DFT results

According to AM05, GaAg2In6 [P-3m1] (remark: doubtful: it includes the strain energy of another functional's geometry) has a formation energy of 0.1 eV per atom.

According to WC, PbPtH6 [R-3m] has a calculated smallest direct gap of 2.820 eV.

At the vdW-DF-cx level, NbMn2CuO6 [R3] (remark: doubtful) shows a mean electron effective mass of 2.66 electron masses.

According to AM05, TiO2 [P6222] (started as P6222) has an energy relative to the P63/mmc structure of 15.24 meV/atom.

At the r2SCAN level, AlNi4Y2Si3 [P-4m2] (+0.8% biaxial strain in the (001) plane) (remark: doubtful) shows a density of states within about 0.2 eV of the Fermi level of 0.496 states/eV per atom.

According to r2SCAN, Al4FeCo3 [P4/mmm] has a net magnetic moment of 0.0 μB per atom.

At the r2SCAN level, In2AsP [Pmn2_1] shows a calculated band gap of 0.5 eV.

According to TM, Ge2Ga2S5 [P-3m1] has a density of states within about 0.2 eV of the Fermi level of 0.106 states/eV per atom.

At the rSCAN level, Mo4Ta3 [I4mm] (remark: doubtful: it includes the strain energy of another functional's geometry) shows an energy relative to the I4/mmm structure of 49.96 meV/atom.

At the PET-OMAD-S (machine-learned potential) level, NbLi2F6 [P-31m] shows an elastic constant C44 of 41.34 GPa, a Poisson's ratio (Hill average) of 0.273, a longitudinal speed of sound in a polycrystal of 5.180 km/s, a transverse speed of sound in a polycrystal of 2.893 km/s and an elastic Debye temperature of 434.1 K.

At the WC level, MnCdOS [Pmmn] (spins up-up-down-down) shows a density of states within about 0.4 eV of the Fermi level of 0.409 states/eV per atom, a largest spin moment on one atom of 3.677 μB and an energy relative to the parallel start of 1.351 meV per Mn atom.

According to HSE06+D3, H8TiN2F6 [P-3m1] has a calculated smallest direct gap of 7.193 eV.

According to revTPSS, C3H5N9 [P-1] (at 3 GPa) has a calculated band gap of 3.2 eV.

According to r2SCAN+D4, a free-standing 2D crystal of cupric chloride (CuCl2) has an ionization potential of 7.1 eV.

At the LDA level, MoW2Se4Te2 [P3m1] (+0.75% biaxial strain in the (0001) plane) (remark: doubtful) shows a hole mass (harmonic mean over directions) of 1.025 m_e.

At the PBEsol level, AgInO [Cmme] shows a density of states within about 0.2 eV of the Fermi level of 0.106 states/eV per atom.

According to MACE-MPA-0 (machine-learned potential), Ti3Sc2N4 [P-3m1] (+2% biaxial strain in the (0001) plane, other dimensions held) has an energy relative to the unstrained cell of 13.67 meV/atom and a mean in-plane stress, positive in tension of 9.189 GPa.

At the PBEsol level, VLi2F6 [P-31m] shows a volume of 10 Å³ per atom.

According to PBEsol, YAsSb [P4/nmm] has a formation energy of -0.8 eV per atom.

At the PET-OMat-S (machine-learned potential) level, Zn4MgS3Se2 [Imm2] (remark: without LO-TO splitting) shows a highest zone-center phonon frequency of 366 cm⁻¹.

According to PBEsol, WHfO5 [Pm] (remark: doubtful) has a hole mass (harmonic mean over directions) of 2.401 m_e.

According to r2SCAN+D3(BJ), C22H24Se4 [P-1] (remark: doubtful) has a mean electron effective mass of 5.34 electron masses.

According to LDA, hexagonal lithium antimonide [P6_3/mmc] (+2.4% biaxial strain in the (0001) plane) has a volume of 19 Å³ per atom. Experimentally, unstrained Li3Sb (P63/mmc) has a volume of 19.88 Å³/atom (diffraction).

At the WC level, TlKO [C2/m] (-3.6% uniaxial strain along [010]) shows a hole mass (harmonic mean over directions) of 1.457 m_e, an energy relative to the unstrained cell of 5.082 meV/atom and a uniaxial stress, positive in tension of -2.003 GPa.